| Formula | Symmetry | Case | Method | Remark | Result | measured |
|---|---|---|---|---|---|---|
| Ir2NiCu3 | P-3m1 | - | revTPSS | - | near-Fermi-level density of states (DOS, window half-width ≈ 0.2 eV) 0.911 states/eV per atom; electron spin polarization in an energy window around EF -16.26 %; largest on-site spin moment 0.699 μ_B | - |
| cubic TiNiAl2 | Fm-3m | at 4.5 GPa | DFT-PBE | - | near-Fermi-level density of states (DOS, window half-width ≈ 0.2 eV) 1.032 states/eV per atom; mean carrier speed at the Fermi energy 2.085 10⁵ m/s | - |
| AuPd | P63/mmc | - | DFT-PBE | - | near-Fermi-level density of states (DOS, window half-width ≈ 0.2 eV) 1.062 states/eV per atom | - |
| cubic AuNi2Sn | Fm-3m | keeping the PdNi2Sn lattice | DFT-PBEsol | - | near-Fermi-level density of states (DOS, window half-width ≈ 0.2 eV) 0.484 states/eV per atom; mean carrier speed at the Fermi energy 7.106 10⁵ m/s; largest on-site spin moment 0.000 μ_B | - |
| tetragonal WFeZn2 | P4/mmm | - | WC | - | near-Fermi-level density of states (DOS, window half-width ≈ 0.2 eV) 0.485 states/eV per atom; mean carrier speed at the Fermi energy 4.637 10⁵ m/s; electron spin polarization in an energy window around EF -2.73 %; largest on-site spin moment 2.493 μ_B | - |
| tetragonal W3Nb2 | I4/mmm | - | LAK | - | near-Fermi-level density of states (DOS, window half-width ≈ 0.2 eV) 0.523 states/eV per atom | - |
| trigonal CoPdPt | P3m1 | keeping the CoPdNi lattice | DFT (LDA) | - | near-Fermi-level density of states (DOS, window half-width ≈ 0.2 eV) 1.059 states/eV per atom; mean carrier speed at the Fermi energy 3.899 10⁵ m/s; electron spin polarization in an energy window around EF -47.71 %; largest on-site spin moment 1.843 μ_B | - |
| Mn3Fe3GaSi | R3m | +1.5% uniaxial strain along [0001] | DFT-PBE | doubtful | near-Fermi-level density of states (DOS, window half-width ≈ 0.2 eV) 0.569 states/eV per atom; electron spin polarization in an energy window around EF 70.96 %; largest on-site spin moment 2.503 μ_B; energy difference ΔE with respect to the unstrained lattice 2.532 meV per atom; uniaxial normal stress (compression negative) 4.734 GPa | - |
| trigonal In3NPAs | P3m1 | - | LDA (VWN) | - | near-Fermi-level density of states (DOS, window half-width ≈ 0.2 eV) 0.116 states/eV per atom | - |
| rhombohedral SnTiC2 | R-3m | - | DFT-PBE | - | near-Fermi-level density of states (DOS, window half-width ≈ 0.2 eV) 0.232 states/eV per atom; mean carrier speed at the Fermi energy 5.133 10⁵ m/s | - |
| rock-salt InAs | - | - | DFT (LDA) | - | near-Fermi-level density of states (DOS, window half-width ≈ 0.2 eV) 0.560 states/eV per atom; mean carrier speed at the Fermi energy 8.597 10⁵ m/s | - |
| hcp Sc | - | at 6 GPa | PW91 | - | near-Fermi-level density of states (DOS, window half-width ≈ 0.2 eV) 1.750 states/eV per atom; mean carrier speed at the Fermi energy 2.723 10⁵ m/s | - |
| trigonal TaWCrP3 | P3m1 | keeping the TaWMoP3 lattice | DFT (LDA) | - | near-Fermi-level density of states (DOS, window half-width ≈ 0.2 eV) 0.603 states/eV per atom | - |
| NbO2 | - | freestanding sheet, uniaxial Δa/a0 = -1.6%, with a the shortest lattice vector | DFT-PBE | doubtful: the cells may differ in a second way, such as a distortion that only some of them made, so their differences needn't come from the stated change | near-Fermi-level density of states (DOS, window half-width ≈ 0.2 eV) 0.519 states/eV per atom; energy difference ΔE with respect to the unstrained lattice -3.361 meV per atom; σ2D (uniaxial, tensile positive) -1.335 N/m | - |
| hexagonal V3Sb2Se3 | P-62m | uniaxially strained by +2.4% along [0001], zero transverse strain | DFT-PBEsol | - | near-Fermi-level density of states (DOS, window half-width ≈ 0.2 eV) 0.787 states/eV per atom; electron spin polarization in an energy window around EF 56.54 %; largest on-site spin moment 1.239 μ_B; energy difference ΔE with respect to the unstrained lattice 2.931 meV per atom; uniaxial normal stress (compression negative) 2.012 GPa | - |
| trigonal GeTaCSn | P3m1 | - | DFT-PBEsol | - | near-Fermi-level density of states (DOS, window half-width ≈ 0.2 eV) 0.501 states/eV per atom; mean carrier speed at the Fermi energy 4.466 10⁵ m/s | - |
| orthorhombic NbTa3Si4 | Pmm2 | - | DFT-PBEsol | - | near-Fermi-level density of states (DOS, window half-width ≈ 0.2 eV) 0.369 states/eV per atom | - |
| CrB-type SrSi | Cmcm | +2.4% (100) biaxial strain | DFT (LDA) | - | near-Fermi-level density of states (DOS, window half-width ≈ 0.2 eV) 0.393 states/eV per atom | - |
| tetragonal YNi2Si2 | I4/mmm | - | DFT-PBEsol | - | near-Fermi-level density of states (DOS, window half-width ≈ 0.2 eV) 0.606 states/eV per atom | - |
| tetragonal CaMnSi | P4/nmm | - | DFT-PBE | - | near-Fermi-level density of states (DOS, window half-width ≈ 0.2 eV) 0.728 states/eV per atom; electron spin polarization in an energy window around EF -14.14 %; largest on-site spin moment 2.054 μ_B | ordered moment 3.3 μB (for Mn, roughly, by neutron diffraction) |
| cubic AuSb2 | Fm-3m | - | DFT-PBE | doubtful | near-Fermi-level density of states (DOS, window half-width ≈ 0.2 eV) 0.328 states/eV per atom | - |
| Ti3Pd3GeSi2 | P-62m | - | SCAN | - | near-Fermi-level density of states (DOS, window half-width ≈ 0.2 eV) 0.480 states/eV per atom | - |
| hexagonal CrP | P63/mmc | - | DFT-r2SCAN | doubtful: a missing or small moment may come from starting with too little spin, or none | near-Fermi-level density of states (DOS, window half-width ≈ 0.2 eV) 0.549 states/eV per atom; mean carrier speed at the Fermi energy 3.754 10⁵ m/s | - |
| monoclinic Zn2Al3 | C2/m | biaxially strained by +2% in the (100) plane, cell otherwise fixed | DFT-PBE | - | near-Fermi-level density of states (DOS, window half-width ≈ 0.2 eV) 0.358 states/eV per atom | - |